Computed values

HSE12s run on BaSc2Zn2 (Cmmm) finished: density of states within about 0.2 eV of the Fermi level = 1.034 states/eV per atom
r²SCAN+rVV10 run on Ge3S2Se4 (P-3m1) finished: density of states within about 0.2 eV of the Fermi level = 0.137 states/eV per atom
vdW-DF3-opt1 run on AgNb2B6 (P6/mmm) finished: calculated band gap = 0.00 eV
HSE06 run on Ti5Re3 (P4/mmm) finished: density of states within about 0.2 eV of the Fermi level = 0.868 states/eV per atom
HISS+SOC run on NaCu2VSe4 (P-42m) finished: lowest optical phonon at the zone centre (negative if imaginary) = 57.23 cm⁻¹
PBEsol run on Cs2KSc3Te6 (C2/m) finished: formation energy = -1.24 eV per atom
r²SCAN run on In2SnSTe2 (P3m1), on the lattice of In2GeSTe2 finished: mean distance to the nearest neighbour = 2.957 Å, mean distance from the Sn site to its 6 nearest neighbours = 3.019 Å
r²SCAN run on La2Cu2Zn (Immm) finished: density of states within about 0.2 eV of the Fermi level = 0.726 states/eV per atom, Drude plasma energy (mean over directions) = 3.482 eV, resistivity times mean free path, ρλ (mean over directions) = 17.08 10⁻¹⁶ Ω m²
PBEsol run on Li2AgSn (Fm-3m) finished: formation energy = -0.32 eV per atom
r²SCAN run on Y4ScInN6 (Pm) finished: mean electron effective mass = 0.30 electron masses
SevenNet-l3i5 (machine-learned potential) run on scandium niobate (C2/m) finished: lowest optical phonon at the zone centre (negative if imaginary) = 80.09 cm⁻¹
HSE06 run on BeCu2SnTe4 (I-42m) finished: volume = 27.1 Å³ per atom
PET-OMat-S (machine-learned potential) run on Fe2CoGe (F-43m) (remark: without LO-TO splitting) finished: highest zone-center phonon frequency = 255 cm⁻¹
SevenNet-l3i5 (machine-learned potential) run on Mg2Ni (I4/mcm) finished: formation energy = -0.18 eV per atom [expt.: Mg2Ni (P6222): formation enthalpy = -39.7 kJ/mol (by calorimetry)]
r²SCAN+rVV10 run on CaYSeS (R3m) finished: density of states within about 0.2 eV of the Fermi level = 0.342 states/eV per atom, mean Fermi velocity = 6.382 10⁵ m/s
PBEsol run on Fe4Al3Ge (P4/mmm) finished: elastic constant C13 = 141.4 GPa, elastic constant C33 = 307.2 GPa, elastic constant C44 = 141.4 GPa, largest spin moment on one atom = 0.664 μB, Poisson's ratio (Hill average) = 0.258, longitudinal speed of sound in a polycrystal = 7.175 km/s